Computed values

Within MACE-MPA-0 (machine-learned potential), LaNi4Pb (Cmmm) is found to have a volume per atom of 16.8 Å^3/atom.
Within r²SCAN, vacancy-ordered double perovskite Cs2TeBr6 (+0.75% uniaxial strain along [001]) is found to have a volume per atom of 37.7 Å^3/atom. Experiment gives unstrained Cs2TeBr6 (Fm-3m) a volume of 35.85 Å³/atom (diffraction).
Nb5WCr4 (No. 123) was studied in PET-OMat-S (machine-learned potential), where its incompressibility equals 204 GPa.
Hf2PdO (Cmcm) was studied in SevenNet-l3i5 (machine-learned potential), where its Voigt–Reuss–Hill shear modulus equals 23.99 GPa, its polycrystalline Young's modulus (Hill) equals 68.54 GPa, its Voigt-Reuss-Hill Poisson ratio ν_VRH equals 0.429, its aggregate compressional wave velocity VP equals 3.874 km s⁻¹, its vt (polycrystal) equals 1.369 km s⁻¹ and its Debye temperature derived from elastic moduli equals 185.6 K.
Within HSE, Li2SnGeS4 (Cm) (-1.5% biaxial strain in the (100) plane, other dimensions held) is found to have a calculated minimum vertical band gap of 2.888 eV, a harmonic mean of the directional hole effective masses of 0.630 m_0, an energy difference ΔE with respect to the unstrained lattice of 3.528 meV/atom and a direction-averaged in-plane stress σip (positive for tension) of -1.555 GPa.
Within GGA-PBEsol, TaOsP (No. 62) is found to have a volume per atom of 14.0 Å^3/atom.
Within GGA-PBEsol, Cu2MnGeSe4 (I-42m) is found to have an elastic constant C13 of 55.66 GPa, an elastic constant C33 of 84.39 GPa, an elastic constant C44 of 29.51 GPa, a maximum local spin moment of 4.037 μB, a Voigt-Reuss-Hill Poisson ratio ν_VRH of 0.351 and an aggregate compressional wave velocity VP of 4.188 km s⁻¹.
Within r²SCAN, Ti4CN3 (Cmmm) (-1.6% uniaxial strain along [010]) is found to have a largest Ti–ligand distance in the first coordination shell of 2.152 Å and a mean lateral strain ε_lat of 0.332 %.
ordered In1.5Ga2.5C3 (No. 6) was studied in PET-MAD-S 1.6 (machine-learned potential) (remark: without LO-TO splitting), where its highest Γ-point phonon frequency equals 725 cm-1.
Mo3Cr2C2N3 (No. 107) was studied in GGA-PBEsol, where its volume per atom equals 9.5 Å^3/atom.
HgCu4S5 (No. 82) was studied in SevenNet-0 (machine-learned potential), where its incompressibility equals 77 GPa.
GaB2P3 (No. 44) was studied in GGA-PBEsol (remark: doubtful), where its mean electronic dielectric constant ε∞ equals 10.66 and its isotropically averaged refractive index n(λ → ∞) equals 3.265.